Within PET-OMat-S (machine-learned potential), AlB2-type WB₂ is found to have an atomic volume of 8.9 A^3/atom. As measured, it has a volume of 8.03 Å³/atom (diffraction).

Within PET-MAD-S 1.6 (machine-learned potential), monoclinic ZnCd₃S₂Se₂ (Pm, No. 6) is found to have an atomic volume of 25.4 A^3/atom.

Within DFT-PBEsol, monoclinic NiHfSi₄ (P2/c, No. 13) is found to have an atomic volume of 14.6 A^3/atom.

Within MACE-MPA-0 (machine-learned potential), Ti2PdPtSi4 (Pm) (remark: doubtful: it relaxed to a cell whose proportions differ from the given one's by over 8%) is found to have an atomic volume of 15.7 A^3/atom.